DFT-LDA run on Ni2CuAl [Pmmm, No. 47] finished: V/N = 11 Å³ per atom
r2SCAN meta-GGA run on ScRhPtAu [Pmmm, No. 47] finished: calculated bandgap = 0.0 eV
WC run on Zr5Hg [P4/mmm, No. 123] finished: electronic density of states near the Fermi level (within about 0.2 eV) = 1.188 states/eV per atom
DFT (PBEsol) run on CsRbLi2S2 [P4mm] finished: Debye characteristic temperature from elastic data = 239.3 K
HSE06 hybrid DFT run on TaAlRu4 [F-43m] finished: ΔHf = 0.0 eV/atom
r2SCAN meta-GGA run on Cu2Au [Cmcm] finished: intrinsic resistivity at 300 K = 3 uOhm cm
rVV10 run on ZrTiTe4 [P2/m, No. 10], -3% [001] uniaxial strain (remark: without LO-TO splitting) finished: top zone-centre optical mode = 232 cm-1
DFT (PBEsol) run on La5Ag [P4/mmm, No. 123] (remark: without LO-TO splitting) finished: top zone-centre optical mode = 107 cm-1
HSE06 hybrid DFT run on Cs3RbAu4 [Pm-3m, No. 221] finished: unit cell dimension a = 7.394 Å, calculated density = 5.225 g cm⁻³, nearest-neighbor distance averaged over all atoms = 3.697 Å
MS-PBEl run on Cd5AuAg2 [Immm, No. 71] (remark: doubtful: it includes the strain energy of another functional's geometry) finished: excess enthalpy over a mechanical mixture of Cmmm Au3Ag and Cmmm Cd3Ag = -62.97 meV/atom
DFT (PBEsol) run on LuSi2NbO8 [I-4m2, No. 119] (remark: doubtful: two programs disagree under PBEsol) finished: mh* (harmonic average over directions) = 4.524 mₑ
PET-MAD-S 1.6 (machine-learned potential) run on LiInSb [P-3m1, No. 164] finished: incompressibility = 36 GPa
HSE06 hybrid DFT run on Cr2NiPtN [P4/mmm, No. 123] finished: calculated bandgap = 0.0 eV
DFT (PBEsol) run on HfZr3O [Pm-3m] (remark: without LO-TO splitting) finished: top zone-centre optical mode = 476 cm-1
PBEsol+DMFT run on ZrCrAu8 [P4/m, No. 83], in the unit cell of ZrTiAu8 finished: largest lasting magnetic moment of any d shell in the paramagnetic regime = 4.328 μ_B, maximum equal-time d-shell moment = 4.415 μ_B
r2SCAN+D3(BJ) run on CuAu-ordered CuAlSe2, +1.6% [110] uniaxial strain finished: strain energy = 0.622 meV/atom, stress along the uniaxial loading direction (positive for tension) = 0.591 GPa
PET-OMat-S (machine-learned potential) run on Y2Sc2Si2N [I4/mmm, No. 139] finished: V/N = 20 Å³ per atom
r2SCAN+rVV10 run on TiAu2 [I4/mmm] finished: electronic density of states near the Fermi level (within about 0.2 eV) = 0.447 states/eV per atom, Fermi-surface average of vF = 3.297 10⁵ m/s, spin polarisation near the Fermi level = 45.19 %, largest on-site spin moment = 0.449 μ_B
r2SCAN meta-GGA run on α-cristobalite GeO2, +0.75% [100] uniaxial strain finished: minimum optical phonon frequency ω_min at the Γ point (imaginary modes negative) = 70.65 cm-1, average high-frequency dielectric constant = 2.767, long-wavelength refractive index n∞ averaged over polarisation directions = 1.663 [lab value: unstrained GeO2 (P42/mnm): electronic permittivity = 4.4 (along c); unstrained GeO2 (quartz, P3121): refractive index = 1.735]
DFT (PBEsol) run on Na2HgSe2 [I4/mmm, No. 139], biaxially strained by +0.8% in the (001) plane finished: ε(0) = 8
r2SCAN meta-GGA run on zinc-blende SnGe, P = 1.5 GPa finished: unit cell dimension a = 6.075 Å, calculated density = 5.668 g cm⁻³, nearest-neighbor distance averaged over all atoms = 2.631 Å, shortest Sn–X distance (X in the first shell) = 2.631 Å, maximum first-shell bond length around tin = 2.631 Å, volume change = -2.528 %
DFT (PBEsol) run on TaNb3As4P4 [P1, No. 1] finished: V/N = 17 Å³ per atom
PET-OMat-S (machine-learned potential) run on NaMgSbO4 [I-4, No. 82], P = 20 GPa (remark: without LO-TO splitting) finished: top zone-centre optical mode = 743 cm-1
r2SCAN+rVV10 run on ZnV2O4 [Fd-3m, No. 227] (remark: not the ground state) finished: calculated bandgap = 0.0 eV